Computed values

With PET-OMat-S (machine-learned potential), we obtain for InGaPSb (R3m) (-2.4% uniaxial strain along [0001]) a mean atomic volume of 28 Å³/atom.

With DFT-LDA, we obtain for BaSnS$_2$ (P2$_1$/c, No. 14) (+2% biaxial strain in the (010) plane) a length of lattice vector a of 6.114 Å, a b-axis length of 11.73 Å, a cell length c of 6.267 Å, a crystal density of 4.774 g/cm³, an average nearest-neighbor distance of 2.666 Å and a shortest S–X distance (X in the first shell) of 2.518 Å. In experiments on BaSnS2 (monoclinic, P21/c), a = 6.092, b = 12.162, c = 6.246 Å (P21/c setting, powder XRD, on the paper's own axes). In experiments on unstrained BaSnS2 (monoclinic, P21/c), the density is 4.65 g/cm³ (calculated from X-ray cell).

Calculations on HfZr$_3$Se$_8$ (P$\bar{4}$3m, No. 215) with HSE06@PBE yield a calculated minimum direct band gap of 1.551 eV.

Calculations on Cu$_2$NiSn (Amm2, No. 38) (+1.2% uniaxial strain along [010]) with DFT (PBEsol) yield a length of lattice vector a of 4.237 Å, a b-axis length of 5.498 Å, a cell length c of 9.165 Å, a crystal density of 9.472 g/cm³, an average nearest-neighbor distance of 2.563 Å and a shortest Cu–X distance (X in the first shell) of 2.508 Å.

With SevenNet-l3i5 (machine-learned potential), we obtain for Ca$_2$BiNbO$_6$ (P4/mmm, No. 123) an enthalpy of formation of -2.1 eV atom⁻¹.

With DFT (PBE), we obtain for GeSi$_5$N$_8$ (Pm, No. 6) (remark: doubtful: it includes the strain energy of another functional's geometry) an enthalpy of formation of -0.8 eV atom⁻¹.

With WC, we obtain for Pb$_5$C$_3$Ge$_2$ (P3m1, No. 156) (at 1.5 GPa) a D(E) averaged from about 0.2 eV below to about 0.2 eV above E$_F$ of 0.211 states/eV per atom.

With PET-OMAD-S (machine-learned potential), we obtain for GeSi$_2$O$_6$ (C2, No. 5) (+3.6% biaxial strain in the (010) plane, other dimensions held) a strain energy E$_s$ of 10.26 meV/atom and a half-trace of the in-plane stress tensor (compression negative) of 3.294 GPa.